First-principles data

compound; space group; functional; remark; result; experiment
CdMgS2; R3m; PBEsol; -; "calculated density 3.519 g/cm³; ⟨dNN⟩ 2.474 angstrom; length of lattice vector a 4.074 angstrom; lattice constant c 39.56 angstrom; mean distance d_avg of the 4 nearest atoms from the Mg site 2.460 angstrom"; -
KLaBiTaO₆; P4mm, #99; PBE; doubtful; "calculated density 6.646 g/cm³; lattice constant c 10.20 angstrom"; -
BaTiSe₃; Amm2, #38; PBE; -; "calculated density 5.233 g/cm³; ⟨dNN⟩ 2.631 angstrom; length of lattice vector a 4.988 angstrom; lattice constant b 7.221 angstrom; lattice constant c 7.437 angstrom; mean first-shell distance at the Se site 2.472 angstrom"; -
AlSiGeNbO8; I-4m2; r2SCAN; -; "calculated density 4.758 g/cm³; ⟨dNN⟩ 1.729 angstrom; length of lattice vector a 6.321 angstrom; lattice constant c 6.090 angstrom; mean distance d_avg of the 8 nearest atoms from the Al site 2.109 angstrom"; -
ZnGa2Se2Te2; C2; PBEsol; -; "calculated density 5.494 g/cm³; ⟨dNN⟩ 2.497 angstrom; length of lattice vector a 8.025 angstrom; lattice constant b 11.22 angstrom; lattice constant c 5.751 angstrom; lattice angle β of the conventional cell 133.8 degrees"; -
ZrNb2MoN4; P2/m; PBEsol; -; "calculated density 8.294 g/cm³; ⟨dNN⟩ 2.198 angstrom; length of lattice vector a 5.058 angstrom; lattice constant b 2.929 angstrom; lattice constant c 5.797 angstrom; lattice angle β of the conventional cell 90.14 degrees"; -
Ga₂AlP₃; I4̄m2, #119; r2SCAN; -; "calculated density 3.525 g/cm³; ⟨dNN⟩ 2.364 angstrom; length of lattice vector a 3.863 angstrom; lattice constant c 16.37 angstrom; mean distance d_avg of the 4 nearest atoms from the P site 2.365 angstrom"; -
C49 HfSi₂; Cmcm, #63; PBE; -; "calculated density 7.926 g/cm³; ⟨dNN⟩ 2.571 angstrom; length of lattice vector a 3.686 angstrom; lattice constant b 14.60 angstrom; lattice constant c 3.656 angstrom; mean distance d_avg of the 10 nearest atoms from the Hf site 2.793 angstrom"; density = 8030 kg/m³ (C49), a = 3.677, b = 14.55, c = 3.649 Å (X-ray diffraction, on the paper's own axes)
MoSTe; F4̄3m, #216; PBEsol; -; "calculated density 6.511 g/cm³; ⟨dNN⟩ 2.505 angstrom; length of lattice vector a 10.14 angstrom; mean distance d_avg of the 3 nearest atoms from the Mo site 2.350 angstrom"; -
h-ZrRuP; P-62m; PBEsol; -; "calculated density 8.281 g/cm³; ⟨dNN⟩ 2.528 angstrom; length of lattice vector a 6.409 angstrom; lattice constant c 3.776 angstrom; mean distance d_avg of the 11 nearest atoms from the Zr site 2.835 angstrom"; a = 6.459, c = 3.778 Å (powder X-ray diffraction)
WPtS2Te2; Cm; PBEsol; -; "calculated density 9.018 g/cm³; ⟨dNN⟩ 2.455 angstrom; length of lattice vector a 11.97 angstrom; lattice constant b 7.436 angstrom; lattice constant c 6.950 angstrom; lattice angle β of the conventional cell 123.8 degrees"; -
ZrTi₂CoSi₄; Pm, #6; PBEsol; -; "calculated density 5.000 g/cm³; ⟨dNN⟩ 2.406 angstrom; length of lattice vector a 4.937 angstrom; lattice constant b 3.639 angstrom; lattice constant c 6.708 angstrom; lattice angle β of the conventional cell 99.14 degrees"; -
BiTaSe₄; P2/m, #10; PBE+D3(BJ); -; "calculated density 7.738 g/cm³; ⟨dNN⟩ 2.641 angstrom; length of lattice vector a 5.829 angstrom; lattice constant b 3.733 angstrom; lattice constant c 6.967 angstrom; lattice angle β of the conventional cell 92.46 degrees"; -
CsRbTiCl₆; F4̄3m, #216; PBE; -; "calculated density 2.821 g/cm³; ⟨dNN⟩ 2.659 angstrom; length of lattice vector a 10.41 angstrom; mean distance d_avg of the 6 nearest atoms from the Ti site 2.365 angstrom"; -
Na₆O₂ClBr; P4/mmm, #123; PBE; -; "calculated density 2.474 g/cm³; ⟨dNN⟩ 2.471 angstrom; length of lattice vector a 4.575 angstrom; lattice constant c 9.150 angstrom; mean distance d_avg of the 2 nearest atoms from the Na site 2.287 angstrom"; -
MoP; P6₃/mmc, #194; r2SCAN; -; "calculated density 7.287 g/cm³; ⟨dNN⟩ 2.457 angstrom; length of lattice vector a 3.231 angstrom; lattice constant c 6.398 angstrom; mean distance d_avg of the 6 nearest atoms from the P site 2.457 angstrom"; MoP (hexagonal, P-6m2): density = 7.34 g/cm³ (298 K)